DFT results

formula & symmetry & system & theory & remark & result & measured \\
\hline
Os7Zr6Si5 & Pmm2, orthorhombic & - & PBE & - & crystallographic density Dx 11.34 g/cm3; E_hull (compound itself excluded from the hull) 56 meV atom⁻¹; cohesive energy per atom 7.32 eV atom⁻¹; density of states at the Fermi energy 0.54 per eV per atom & - \\
Ca2C3 & C2/m, monoclinic & - & HSE06 & - & calculated Eg^dir 1.99 eV & - \\
Li2BaSiTe4 & I-42m & - & PBE & - & calculated band gap Eg 0.7 eV & - \\
VCaSbO6 & P3, trigonal & - & r2SCAN & - & magnetic moment 0.0 Bohr magnetons per atom & - \\
TiTeCl2 & C2/m, monoclinic & - & r2SCAN+U+rVV10 & - & largest local moment 0.85 Bohr magnetons; net magnetization 0.00 T; energetic preference for ferromagnetism over the lowest-lying alternative ordering -5 meV per magnetic atom & - \\
AlInMgTe4 & I-4, tetragonal & - & HSEsol & - & calculated band gap Eg 1.8 eV & - \\
CuLiF4 & I4_1md, tetragonal & - & r2SCAN & - & calculated band gap Eg 1.3 eV & - \\
Co2TeO6 & P312, trigonal & - & r2SCAN+rVV10 & the magnetic order is undecided & largest local moment 2.83 Bohr magnetons; net magnetization 0.52 T; modulus of the electron spin polarization P(EF) 100 %; energetic preference for ferromagnetism over the lowest-lying alternative ordering 5 meV per magnetic atom & - \\
Y3GdS3 & Pm-3m, cubic & - & r2SCAN & - & magnetic moment 0.0 Bohr magnetons per atom & - \\
Ru4FeZrGe2 & I4_1/amd, tetragonal & - & r2SCAN+rVV10 & - & crystallographic density Dx 10.26 g/cm3; E_hull (compound itself excluded from the hull) 4 meV atom⁻¹; cohesive energy per atom 6.18 eV atom⁻¹; density of states at the Fermi energy 0.21 per eV per atom & - \\
trinickel boride & Pnma, orthorhombic & - & PBE & - & magnetic moment 0.0 Bohr magnetons per atom & - \\
UNBr & P63/mmc & - & r2SCAN+rVV10 & - & magnetic moment 0.0 Bohr magnetons per atom & - \\
GdLiSi & P-62m, hexagonal & - & PBE & - & E_form -0.6 eV atom⁻¹ & - \\
barium titanate & R-3m, rhombohedral & - & r2SCAN & - & calculated band gap Eg 2.2 eV & BaTiO3 (P4mm): band gap 3.2 eV (undoped) \\
fenaksite (FeNaKSi4O10) & - & - & r2SCAN+U & - & mean atomic volume 14 Å^3/atom & volume 13.89 Å³/atom (diffraction) \\
PtBaP & P-6m2, hexagonal & - & r2SCAN & - & magnetic moment 0.0 Bohr magnetons per atom & - \\
PdNi2CsS4 & Cmmm, orthorhombic & - & PBE & - & E_form -0.6 eV atom⁻¹ & - \\
CdPd2Ca & Cmcm, orthorhombic & - & r2SCAN & - & E_form -0.5 eV atom⁻¹ & - \\
BaGdMoO4 & Cmcm & - & r2SCAN & - & mean atomic volume 15 Å^3/atom & - \\
cubic perovskite thallium manganese chloride & Pm-3m, cubic & - & r2SCAN+U & - & crystallographic density Dx 4.78 g/cm3 & TlMnCl3 (phase not stated): density 4.74 g/cm³ (297 K, immersion in n-dodecane) \\
Ba2CaAl3Si3 & P-6m2 & - & r2SCAN & - & E_form -0.5 eV atom⁻¹ & - \\
nickel oxyhydroxide & P2_1/c, monoclinic & - & r2SCAN+U & - & E_form -1.0 eV atom⁻¹ & NiO(OH) (phase not stated): formation enthalpy -391.2 kJ/mol (298 K) \\
AlAsO4 & P2/c & - & r2SCAN & - & K0 247 GPa; shear modulus μ 157 GPa; elastic modulus (E) 389 GPa & AlAsO4 (low-quartz type, P3121): bulk modulus 36 GPa (single crystal, single-crystal X-ray diffraction in diamond-anvil cell) \\
Mo3BC & Cmcm, orthorhombic & - & r2SCAN & - & shear modulus μ 162.5 GPa; elastic modulus (E) 416 GPa & - \\
lithium sulfide & P-62m, hexagonal & - & r2SCAN+rVV10 & - & calculated band gap Eg 3.5 eV & - \\
CdI2-type vanadium diiodide & - & - & r2SCAN+rVV10 & - & E_form -0.9 eV atom⁻¹ & formation enthalpy -63 kcal/mol (CdI2 type, 298 K) \\
PbLu3B & Pm-3m, cubic & - & r2SCAN & - & magnetic moment 0.0 Bohr magnetons per atom & - \\
manganese dioxide & Fd-3m, cubic & compare: structure & PBEsol & - & GGA-PBEsol atomic volume 10.71 Å^3/atom; E_form at the PBEsol level -1.641 eV atom⁻¹; PBEsol max. site moment 2.46 Bohr magnetons & MnO2 (P42/mnm): volume 9.21 Å³/atom (diffraction); MnO2 (pyrolusite, P42/mnm): formation enthalpy -520.03 kJ/mol (298 K) \\
HfLa2O5 & C2/c, monoclinic & without spin polarization & r2SCAN & - & E_form -3.7 eV atom⁻¹ & - \\
SbF5 & P63/mmc & - & r2SCAN+rVV10 & - & crystallographic density Dx 3.83 g/cm3; cohesive energy per atom 3.54 eV atom⁻¹ & - \\
TiScLiO4 & C2, monoclinic & - & r2SCANh & - & magnetic moment 0.0 Bohr magnetons per atom & - \\
AgRa2Sb & Fm-3m, cubic & - & r2SCAN+rVV10 & - & magnetic moment 0.0 Bohr magnetons per atom & - \\